Simulation summary

GdPd3 (Pm-3m)
functional: r²SCAN
cohesive energy E_coh: 4.93 eV/atom

KAl3(SO4)2(OH)6 (R-3m)
functional: revPBE
longitudinal sound speed cl: 5.65 km/s
shear wave velocity: 3.60 km/s
Debye temperature (ΘD): 508 K

ScSI (Pmmn)
functional: r2SCANh
calculated electronic band gap: 2.76 eV

hcp Ho
functional: revPBE+D3
remark: 4f moments left out
Ho spin moment: 0.00 μ_B
experiment: ordered moment = 9.7 μB (for Ho, approximate, conical spin arrangement about c axis, neutron diffraction)

bcc V
functional: r2SCAN+D3
elastic stiffness coefficient c33: 292 GPa
elastic stiffness coefficient c44: 16.4 GPa
elastic stiffness coefficient c66: 16.4 GPa
experiment: C44 = 43.15 GPa (single crystal, 298 K)

rutile CoF2
functional: vdW-DF-cx
G_iso: 34.9 GPa
tensile modulus (isotropic): 94.7 GPa
isotropic transverse contraction ratio: 0.357
elastic stiffness coefficient c11: 124 GPa
elastic stiffness coefficient c12: 99.4 GPa
elastic stiffness coefficient c13: 91.3 GPa
experiment: shear modulus = 37.71 GPa (rutile, 298 K, Hill average from single-crystal elastic constants, ultrasonic pulse), Poisson's ratio = 0.347 (rutile, 298 K, Hill average from single-crystal elastic constants, ultrasonic pulse)

Sc5Ge3 (P63/mcm)
functional: r²SCAN
atomic volume: 20.1 Å^3/atom

Ti2AlN (P63/mmc), geometry: r2SCAN
functional: RPA
bulk modulus B0: 160 GPa
experiment: bulk modulus = 169 GPa (powder, synchrotron X-ray diffraction in a diamond anvil cell to about 50 GPa)